DFT results

When fluorite-type NiSi<sub>2</sub> is calculated with SCAN, the atomic volume is 13.0 Å3/atom. Experimentally, it has a volume of 13.17 Å³/atom (diffraction).
When SiO2 [P6222] is calculated with PBE+D3, the atomic volume is 14.1 Å3/atom. Experiment gives it a volume of 13.23 Å³/atom (diffraction).